## monoclinic PtIrGeSi$_{3}$ [Cm]
r2SCAN+rVV10 results
atomic volume: 16.0 A^3/atom

## monoclinic KRbSnI$_{6}$ [Pc]
r²SCAN results
atomic volume: 43.7 A^3/atom

## tetragonal PuPd$_{2}$Si$_{2}$ [I4/mmm]
MACE-MPA-0 (machine-learned potential) results
remark: not the ground state
atomic volume: 17.4 A^3/atom

## Pt2Pd12CdAg [I4/mmm]
GGA-PBEsol results
atomic volume: 14.9 A^3/atom

## orthorhombic CuNi$_{2}$In [Cmcm]
r²SCAN results
atomic volume: 13.0 A^3/atom

## orthorhombic LiCuAg$_{3}$Zn$_{4}$ [Imm2]
HSE results
atomic volume: 15.2 A^3/atom

## orthorhombic iron monoboride [Cmcm]
HSE results
remark: doubtful
atomic volume: 8.8 A^3/atom
measured: FeB (Pnma): volume = 8.23 Å³/atom (300 K, diffraction)

## monoclinic ordered Zn$_{0.5}$Hg$_{0.5}$Se [Cm]
HSE results
atomic volume: 26.2 A^3/atom

## Ti6AlInO2 [Amm2]
r²SCAN results
atomic volume: 14.3 A^3/atom

## post-perovskite MgGeO3 [Cmcm]
GGA-PBEsol results
atomic volume: 9.2 A^3/atom
measured: MgGeO3 (C2/c): volume = 10.88 Å³/atom (293 K, diffraction)

## orthorhombic MgAsP [Pna2$_{1}$]
MACE-MPA-0 (machine-learned potential) results
atomic volume: 25.2 A^3/atom

## V4MoMn5 [P4/mmm]
GGA-PBEsol results
atomic volume: 11.7 A^3/atom

## orthorhombic InGaAl₃As₃Sb₂ [C222]
r²SCAN results
atomic volume: 26.5 A^3/atom

## monoclinic In$_{2}$Al$_{3}$GaP$_{6}$ [Cm]
r²SCAN results
atomic volume: 22.4 A^3/atom

## tetragonal Mo$_{8}$Cr [I4/mmm]
GGA-PBEsol results
atomic volume: 14.9 A^3/atom

## monoclinic InSbS$_{3}$ [C2/m]
SevenNet-l3i5+D3(BJ) (machine-learned potential) results
atomic volume: 23.6 A^3/atom

## monoclinic La$_{2}$RuRhGe$_{4}$ [Pm]
GGA-PBEsol results
atomic volume: 19.9 A^3/atom

## cubic Rb$_{2}$PoBr$_{6}$ [Fm-3m]
HSE results
atomic volume: 38.0 A^3/atom

## Cu4Si2Te3Se3 [P1]
HSE results
atomic volume: 23.5 A^3/atom

## tetragonal Ru$_{2}$IrSi$_{3}$ [P4/mmm]
GGA-PBEsol results
atomic volume: 12.6 A^3/atom

## Y2NiGa [P4/mmm]
GGA-PBEsol results
atomic volume: 20.3 A^3/atom

## hexagonal Ca$_{3}$ZnAl$_{3}$Ge$_{2}$ [P-62m]
r²SCAN results
atomic volume: 20.8 A^3/atom

## D019 WCo$_{3}$ [P6$_{3}$/mmc]
GGA-PBEsol results
atomic volume: 11.1 A^3/atom
measured: volume = 11.69 Å³/atom (diffraction)

## tetragonal Rb$_{2}$In$_{3}$ [I4/mmm]
r²SCAN results
atomic volume: 38.2 A^3/atom

## monoclinic Mg$_{2}$Ge$_{2}$PSbAs$_{2}$ [C2]
r²SCAN results
atomic volume: 25.5 A^3/atom

## hexagonal Ti$_{3}$Co$_{2}$Ga$_{3}$ [P-62m]
GGA-PBEsol results
atomic volume: 13.9 A^3/atom

## Sr2InGa3O8 [R-3m]
r²SCAN results
atomic volume: 13.1 A^3/atom

## orthorhombic NiSnSb [Pmn2$_{1}$]
MACE-MPA-0 (machine-learned potential) results
remark: doubtful: it relaxed to a cell whose proportions differ from the given one's by over 8%
atomic volume: 21.1 A^3/atom

## cubic Ba$_{2}$MgSO$_{6}$ [Fm-3m]
GGA-PBEsol results
atomic volume: 11.9 A^3/atom

## Mn5B2Ga [I4/mcm]
PET-OMat-S (machine-learned potential) results
atomic volume: 10.4 A^3/atom

## Cu2TeSe3 [Cc]
HSE results
atomic volume: 23.7 A^3/atom

## monoclinic Sr$_{2}$Bi$_{2}$O$_{2}$S$_{3}$ [C2/m]
r²SCAN results
atomic volume: 22.9 A^3/atom